Simulation summary

formula & space group & case & theory & remark & result & lab value \\
\hline
BeZnTe$_{2}$ & P-4m2 & neutral H interstitial defect, 32-site supercell & HSE06 & - & calculated widest gap near the Fermi level 1.141 eV; calculated gap between filled and empty levels 1.141 eV; net spin moment of the cell 1 μB; largest spin moment on one atom 0.154 μB & - \\
wolframite InTaO4 & P2/c & Zn substituting for In, 12.5% Zn & HSE06 & - & calculated widest gap near the Fermi level 4.861 eV; calculated gap between filled and empty levels 0.246 eV; net spin moment of the cell 1 μB; largest spin moment on one atom 0.193 μB & - \\
HgZn5Te6 & R3 & Ag substituting for Zn (site 1 of 3), 1 in 10 & HSE06 & - & calculated widest gap near the Fermi level 1.533 eV; calculated gap between filled and empty levels 0.000 eV & - \\
ScAgSe$_{2}$ & P-42$_{1}$m & substitutional As on the Se site, substituted fraction x = 1/16 & AM05 & - & calculated widest gap near the Fermi level 0.486 eV; calculated gap between filled and empty levels 0.000 eV & - \\
rhombohedral bismuth iron oxide & - & substitutional Te on the Bi site, substituted fraction x = 1/6 & DSH & - & calculated widest gap near the Fermi level 1.750 eV; calculated gap between filled and empty levels 1.455 eV; net spin moment of the cell 1 μB; largest spin moment on one atom 4.333 μB & - \\
TiSn$_{3}$S$_{7}$Se & R3m & substitutional Bi on the Sn site, substituted fraction x = 1/6 & r2SCAN & doubtful & calculated widest gap near the Fermi level 0.305 eV & - \\
Hg2Zn5S4Se3 & Cm & neutral Hg-on-S antisite (site 1 of 4), 42-atom cell & PBE0 & doubtful & calculated widest gap near the Fermi level 0.727 eV; calculated gap between filled and empty levels 0.727 eV & - \\
CdZnGeO$_{4}$ & Cm & neutral Ge-site vacancy (6-fold site), 28-site supercell & HSE06 & doubtful & calculated widest gap near the Fermi level 1.154 eV & - \\
ordered NaBr$_{0.2}$I$_{0.8}$ & I4/mmm & substitutional Te on the I site (site 2 of 2), substituted fraction x = 1/12 & BLYP & - & calculated widest gap near the Fermi level 2.714 eV; calculated gap between filled and empty levels 0.045 eV & - \\
ordered In$_{0.4}$Al$_{0.6}$N & C2 & neutral N-site vacancy (next to 3 Al and 1 In), 30-site supercell & HSE06 & - & calculated widest gap near the Fermi level 2.852 eV; calculated gap between filled and empty levels 0.000 eV & - \\
TaPO5 & P4/nmm & neutral P vacancy, 28-atom cell & HSE06 & - & calculated widest gap near the Fermi level 1.516 eV; calculated gap between filled and empty levels 1.465 eV; net spin moment of the cell 5 μB & - \\
In$_{2}$Al$_{5}$Sb$_{7}$ & Imm2 & - & TASK & - & calculated widest gap near the Fermi level 1.720 eV; calculated gap between filled and empty levels 1.720 eV & - \\
LiYMo$_{3}$O$_{8}$ & P3m1 & - & HSE06 & - & calculated widest gap near the Fermi level 2.533 eV; calculated gap between filled and empty levels 2.533 eV & - \\
MgGa$_{2}$SnAs$_{4}$ & I-42m & substitutional Al on the Ga site, substituted fraction x = 1/8 & B1WC & - & calculated widest gap near the Fermi level 1.181 eV; calculated gap between filled and empty levels 1.181 eV & - \\
MnAs$_{2}$F$_{12}$ & - & nanosheet & r2SCAN & - & calculated widest gap near the Fermi level 2.915 eV; calculated gap between filled and empty levels 2.915 eV & - \\
CsAuI4O12 & C2 & N substituting for O (site 3 of 6), 2.78% N & r2SCAN+D3(BJ) & - & calculated widest gap near the Fermi level 1.806 eV; calculated gap between filled and empty levels 1.806 eV & undoped CsAuI4O12 (C2): band gap = 2.6 eV \\
H2NiC2N4 & Pnnm & - & DD-RSH-CAM & - & calculated widest gap near the Fermi level 5.821 eV; calculated gap between filled and empty levels 5.821 eV; largest spin moment on one atom 1.829 μB & - \\
CsGaSe$_{2}$ & C2/c & substitutional Si on the Ga site, substituted fraction x = 1/8 & HSE06 & - & calculated widest gap near the Fermi level 2.897 eV; calculated gap between filled and empty levels 0.000 eV & - \\
GaAl$_{2}$N$_{3}$ & P31m & substitutional C on the N site (next to 2 Al and 2 Ga), substituted fraction x = 1/18 & HSE06 & - & calculated widest gap near the Fermi level 2.784 eV; calculated gap between filled and empty levels 1.104 eV; net spin moment of the cell 1 μB; largest spin moment on one atom 0.336 μB & GaAl2N3 (alloy, P63mc): band gap = 4.87 eV (film, optical transmittance and reflectance) \\
Hf$_{2}$Ti$_{2}$SnS$_{10}$ & - & substitutional Cl on the S site (next to 1 Sn and 2 Ti) in a sheet, substituted fraction x = 1/30 & PBEsol & - & calculated widest gap near the Fermi level 0.530 eV; calculated gap between filled and empty levels 0.000 eV & - \\
MgY$_{2}$HfO$_{6}$ & R3 & neutral Mg-on-Hf antisite, 40-site supercell & HSE06 & doubtful: the run may have ended in a false, metastable or unconverged electronic or spin state & calculated widest gap near the Fermi level 5.346 eV; calculated gap between filled and empty levels 0.000 eV; largest spin moment on one atom 0.292 μB & - \\
CdZn$_{5}$O$_{6}$ & Pm & substitutional Al on the Zn site (site 4 of 5), substituted fraction x = 1/10 & PBEsol & - & calculated widest gap near the Fermi level 0.347 eV; calculated gap between filled and empty levels 0.000 eV & - \\
K$_{2}$LiBO$_{3}$ & C2 & - & optB86b-vdW & - & calculated widest gap near the Fermi level 3.885 eV; calculated gap between filled and empty levels 3.885 eV & - \\
Cd$_{2}$P$_{2}$O$_{7}$ (cadmium diphosphate) & P-1 & neutral Li interstitial defect, 44-site supercell & HSE06 & - & calculated widest gap near the Fermi level 4.534 eV; calculated gap between filled and empty levels 0.000 eV & - \\